Simulation summary

Within DFT (r2SCAN), neodymium oxytelluride (I4/mmm) is found to have a shear modulus of 38.6 GPa, a Young's modulus of 99.5 GPa, a Poisson ratio of 0.29, a density of 6.97 g/cm³, a hydrostatic bulk modulus of 77.2 GPa and a universal anisotropy index of 1.2.
Within r²SCAN+rVV10, NH₄CdPO₄·H₂O (Pnma) is found to have a theoretical band gap of 4.03 eV.
CaSc2Ga6 (P6/mmm) was studied in DFT (r2SCAN), where its volume equals 18.7 Å³ per atom.
In the lab, Li2PbGeS4 (I-42m) shows a band gap of 2.41 eV. Li2PbGeS4 (I-42m) was studied in hybrid DFT (HSE06), where its theoretical least direct gap equals 3.09 eV, its theoretical band gap with spin-orbit coupling equals 2.14 eV and its theoretical least direct gap with spin-orbit coupling equals 2.19 eV.